{"formula": "CuAgS", "sg": "Cmcm, no. 63", "xc": "PET-OMat-S (machine-learned potential)", "volume [Å³/atom]": 19, "lab value": "volume 18.00 Å³/atom (diffraction)"}
{"formula": "Ru3LuSi2", "sg": "P6/mmm, no. 191", "xc": "PET-MAD-S 1.6 (machine-learned potential)", "volume [Å³/atom]": 16}
{"formula": "TiPd2Ag", "sg": "Fm-3m", "xc": "GGA-PBEsol", "volume [Å³/atom]": 15}
{"formula": "anti-Ruddlesden-Popper Ba4Sb2O", "case": "-1.5% uniaxial strain along [110]", "xc": "MACE-MPA-0 (machine-learned potential)", "volume [Å³/atom]": 37, "lab value": "unstrained Ba4Sb2O (I4/mmm): volume 33.55 Å³/atom (diffraction)"}
{"formula": "GeNbAsO6", "sg": "P312, no. 149", "xc": "MACE-MPA-0 (machine-learned potential)", "volume [Å³/atom]": 13}
{"formula": "FeLiS2", "sg": "C2/m, no. 12", "case": "+1.5% biaxial strain in the (001) plane", "xc": "GGA-PBEsol", "volume [Å³/atom]": 14}
{"formula": "Mg2GeSiN4", "sg": "Pc, no. 7", "case": "-2% uniaxial strain along [100]", "xc": "LDA", "volume [Å³/atom]": 11}
{"formula": "ordered InAs0.5Sb0.5", "sg": "P-4m2, no. 115", "case": "+2% biaxial strain in the (001) plane", "xc": "GGA-PBEsol", "volume [Å³/atom]": 32}
{"formula": "SnSi7", "sg": "R3", "case": "at 4.5 GPa", "xc": "GFN1-xTB (tight binding)", "volume [Å³/atom]": 20}
{"formula": "Ti2Mo2CN", "sg": "I-4m2", "case": "+2.4% biaxial strain in the (100) plane", "xc": "PET-OMAD-S (machine-learned potential)", "volume [Å³/atom]": 13}
{"formula": "alpha-quartz SiO2", "sg": "P3221, no. 154", "xc": "LDA", "volume [Å³/atom]": 12, "lab value": "volume 12.57 Å³/atom (diffraction)"}
{"formula": "rock-salt InN", "sg": "Fm-3m", "xc": "r²SCAN", "volume [Å³/atom]": 13, "lab value": "InN (P63mc): volume 15.39 Å³/atom (diffraction)"}